As measured, bulk MoSe2 (P63/mmc) has a smallest direct gap of 1.47 eV (single crystal, optical absorption). We ran PBE+D3(BJ) on a two-dimensional crystal of 3R-molybdenum diselenide (4L) and found that its calculated Eg^dir is 1.338 eV.
We ran PBEsol on F substituting for O (next to 3 Mg and 3 Zn) in Mg2ZnO3 (space group P-3m1) (under +3% of biaxial strain in the (0001) plane ({111} on the underlying cubic axes), 1 in 12) and found that its substitutional energy is 1.12 eV.
When KPb2 (space group #227) is calculated with PBEsol (remark: doubtful: the k-mesh, or the interpolation on it, may be too coarse), the formation energy from the elements is -0.21 eV atom⁻¹.
Experimentally, BaCd2P2 (P-3m1) has a band gap of 1.46 eV (powder, photoluminescence). When BaCd2P2 (space group #164) is calculated with RPBE, the calculated E_gap is 0.82 eV.